Simulation summary

Task: estimate the r²SCAN result for P substituting for O (5-fold site) in LaVO3 (Pnma) (1 in 24) (remark: not the ground state).
Answer: cell parameter along the c axis 5.606 angstrom and per-atom volume change ΔV/V0 3.195 %

Task: estimate the HSE result for Cl(F) in K2TlGaF6 (R-3, no. 148) (on 1 of 18 sublattice sites).
Answer: cell parameter along the c axis 15.17 angstrom, average distance from the impurity site to its closest neighbour 2.539 angstrom and per-atom volume change ΔV/V0 2.839 %

Task: estimate the r²SCAN result for Sn(Nb) (12-fold site) in Nb5Te4 (I4/m, no. 87) (on 1 of 15 sublattice sites).
Answer: cell parameter along the c axis 3.796 angstrom, average distance from the dopant site to its 12 nearest neighbors 2.973 angstrom and per-atom volume change ΔV/V0 4.710 %

Task: estimate the r²SCAN result for Hg(Al) (6-fold site) in Ba3Mg2Al7 (R-3m, no. 166) (on 1 of 28 sublattice sites) (remark: doubtful).
Answer: cell parameter along the c axis 28.56 angstrom

Task: estimate the r²SCAN result for Bi(Cu) in copper monoxide (P42/mmc, no. 131) (on 1 of 16 sublattice sites).
Answer: cell parameter along the c axis 5.184 angstrom, average distance from the dopant site to its 4 nearest neighbors 2.313 angstrom and per-atom volume change ΔV/V0 4.508 %

Q: What does r²SCAN give for I(Te) (next to 1 Bi and 5 Sn) in Sn4BiTe5 (I4/m, no. 87) (on 1 of 15 sublattice sites)?
A: The cell parameter along the c axis is 6.414 angstrom, the average distance from the dopant site to its 6 nearest neighbors is 3.385 angstrom and the per-atom volume change ΔV/V0 is 1.049 %.

Task: estimate the r²SCAN result for In substituting for Pd in Co3Pd2 (P63/mmc) (25% In) (remark: doubtful).
Answer: cell parameter along the c axis 21.08 angstrom

Q: What does HSE give for BaCu2O2 (I41/amd, no. 141) (remark: doubtful: two programs disagree under PBEsol)?
A: The cell parameter along the c axis is 10.07 angstrom.
Experimentally, it has a = 5.722, c = 10.064 Å (diffraction).